At the DFT-PBE level, Ga2InN3 in P-3m1 (-2% axial strain in the [11-20] direction) shows a volume of 10.8 Å³ per atom.

According to PET-OMat-S (machine-learned potential), CoNiCu2 in P3m1 (-2% biaxial strain in the (0001) plane) has an energy relative to the unstrained cell of 10.65 meV/atom and a mean in-plane stress, positive in tension of -7.966 GPa.

According to DFT-PBE, TiCoIrAl in Pmmm (+2% biaxial strain in the (010) plane) has a volume of 13.9 Å³ per atom.

According to SevenNet-l3i5 (machine-learned potential), GeBi2Te4 in I-4m2 (remark: without LO-TO splitting) has a highest zone-center phonon of 107 cm⁻¹. In experiments on GeBi2Te4 (R-3m), the highest zone-centre phonon is 152 cm⁻¹ (single crystal, 300 K, Raman scattering).

At the DFT-PBE level, GeTiO4 in P21/c (on the lattice of GeSiO4) shows a calculated band gap of 2.00 eV.

According to WC, half-Heusler niobium iron antimonide has a bulk modulus of 183 GPa.

According to DFT-r2SCAN, Cu3ZnV8O16 in C2 has a largest spin moment on one atom of 1.710 μB.

At the SevenNet-l3i5 (machine-learned potential) level, Na2Ta2O3S3 in R3 shows a lowest optical phonon at the zone centre (negative if imaginary) of -54.91 cm⁻¹.

According to PW91, MgMnBi in F-43m has a magnetic moment of 1.23 μB per atom.

According to DFT-PBEsol, AgPt3B in P6/mmm has a calculated band gap of 0.00 eV.

At the MACE-MPA-0 (machine-learned potential) level, CuMnO2 in P-1 shows a volume of 12.3 Å³ per atom. As measured, CuMnO2 (C2/m) has a volume of 11.38 Å³/atom (diffraction).

According to DFT-PBE, anatase-type tin(IV) oxide has a density of 5.863 g/cm³, a mean distance to the nearest neighbour of 2.087 Å, a lattice constant a of 4.056 Å, a lattice constant c of 10.38 Å and a mean distance from the Sn site to its 6 nearest neighbours of 2.092 Å. Experimentally, SnO2 (cassiterite, P42/mnm) has a density of 6.8 g/cm³ (natural mineral, specific gravity).